With PBEsol, we obtain for NiAgBi2 intermetallic [P-3m1, No. 164] a V/N of 21.9 Å³ per atom. In experiments on CsHF2 (I4/mcm), the formation enthalpy is -923.9 kJ/mol (298.15 K, evaluated thermochemical table). Calculations on CsHF2 [R-3m, No. 166] with SevenNet-l3i5 (machine-learned potential) yield an E_form of -2.30 eV/atom. With vdW-DF2, we obtain for PdMn8 intermetallic [I4/mmm, No. 139] a V/N of 12.0 Å³ per atom. In the lab, Sc6WO12 (R-3) shows a = 9.321, c = 8.82 Å (diffraction). Calculations on scandium tungsten oxide (Sc6WO12) [R-3, No. 148] with HSE06 yield a unit-cell parameter a of 9.235 Å, a length of lattice vector c of 8.716 Å, a D_calc of 4.996 g/cm^3, an avg. NN distance rNN of 1.989 Å, a minimum first-shell distance around O of 1.912 Å and a longest O–neighbour distance in the first coordination sphere of 2.210 Å. Calculations on ordered In0.75Ga0.25Sb [P-43m, No. 215] with HSE06 yield a calculated band-gap energy of 0.28 eV. With r²SCAN+D3(BJ), we obtain for HgB2C8N8 [P-3m1, No. 164] (-1.5% (0001) biaxial strain) (remark: without LO-TO splitting) a highest optical phonon frequency at Γ of 2344 cm^-1. With vdW-DF3-opt1, we obtain for CoPt2Al4 [R-3m] an average DOS within approximately ±0.2 eV of the Fermi level of 0.199 states/eV per atom. With PBEsol, we obtain for VWRhNi intermetallic [Pmmm, No. 47] (constrained to the VWRhPt lattice) an average DOS within approximately ±0.2 eV of the Fermi level of 0.757 states/eV per atom, a ⟨vF⟩ of 4.061 10⁵ m/s and a largest single-site spin moment (m_max) of 0.000 μ_B. Measurements on unstrained InGaS3 (P61) find a band gap of 2.73 eV (imaging spectroscopic ellipsometry). Calculations on indium gallium sulfide (InGaS3) [Cmc21, No. 36] (-3% uniaxial deformation along [100]) with r²SCAN+D3(BJ) yield a calculated band-gap energy of 2.42 eV. Calculations on Ti4C2PS [P-6m2] with HSEsol yield an average DOS within approximately ±0.2 eV of the Fermi level of 0.321 states/eV per atom. With HSE06, we obtain for Pb2CdS3 [Immm] (+1.5% biaxial strain in the (001) plane) a calculated direct band gap of 1.742 eV, an E_strain of 3.719 meV/atom and an average in-plane stress (tensile positive) of 1.596 GPa. With r²SCAN, we obtain for InGa2Al2N5 [Cm] an average distance between Ga and its 4 nearest neighbours of 1.960 Å and an average distance between In and its 4 nearest neighbours of 2.132 Å. Calculations on NbV3Pd8 [C2/m] (on the lattice of Ta3NbPd8) with PBEsol (remark: doubtful) yield a wavenumber of the lowest-lying optical phonon at the Brillouin zone centre (negative if imaginary) of 89.13 cm^-1. With PBEsol, we obtain for magnesium yttrium nitride (MgY3N) [Pm-3m, No. 221] a νH of 0.230, a vL (polycrystal) of 5.660 km s⁻¹, a speed of sound (shear waves, polycrystal) of 3.353 km s⁻¹ and a ΘD (elastic) of 392.3 K. With SCAN, we obtain for ZrNiCuAl [F-43m] a V/N of 14.3 Å³ per atom. Calculations on ordered Ga0.75Al0.25P0.25As0.75 [Pmm2, No. 25] (-1.5% (001) biaxial strain) with PBEsol (remark: without LO-TO splitting) yield a highest optical phonon frequency at Γ of 420 cm^-1. With rSCAN, we obtain for Mg2SSe [P-4m2] (+1.5% biaxial strain in the (100) plane) an E_strain of 3.114 meV/atom and an average in-plane stress (tensile positive) of 1.398 GPa. With SevenNet-0 (machine-learned potential), we obtain for cadmium iron silicide (Cd2Fe3Si) [R-3m, No. 166] (remark: without LO-TO splitting) a highest optical phonon frequency at Γ of 383 cm^-1. With PBEsol, we obtain for layered hexagonal MgMoN2 (+1.6% uniaxial deformation along [11-20]) an E_strain of 3.549 meV/atom and an axial stress under uniaxial loading (tensile positive) of 7.746 GPa. With MACE-MPA-0 (machine-learned potential), we obtain for VZrCrRu intermetallic [P4mm, No. 99] an elastic modulus C44 of 45.82 GPa, a νH of 0.343, a vL (polycrystal) of 5.650 km s⁻¹, a speed of sound (shear waves, polycrystal) of 2.765 km s⁻¹ and a ΘD (elastic) of 375.4 K. Calculations on ordered CdS0.75Se0.125Te0.125 [R3m, No. 160] (ε = +2% along [0001], all other strain components zero) with PBEsol yield a calculated band-gap energy of 0.00 eV. With MS-PBEl, we obtain for HfGe5N8 [I-4, No. 82] a V/N of 12.0 Å³ per atom. With r²SCAN, we obtain for GeSi11 [Pmm2, No. 25] an E_form of 0.01 eV/atom. With BEEF-vdW, we obtain for barium oxide (BaO2) [C2/m, No. 12] a calculated band-gap energy of 2.65 eV.